Simulation summary

NbRuMo2 in Fm-3m was studied in PET-OMat-S (machine-learned potential), where its isotropic shear modulus μ (Hill approximation) equals 81.83 GPa, its VRH Young's modulus equals 218.7 GPa, its elastic stiffness constant C11 equals 320.9 GPa, its elastic stiffness constant C12 equals 173.3 GPa, its elastic stiffness constant C44 equals 87.69 GPa and its Poisson's ratio (Voigt–Reuss–Hill average) equals 0.336.

When SrVO3 (Pm-3m) is measured, the volume is 11.33 Å³/atom (diffraction). cubic SrVO3 in Pm-3m (spins ferromagnetic) was studied in LDA, where its volume per atom equals 10.8 A^3/atom.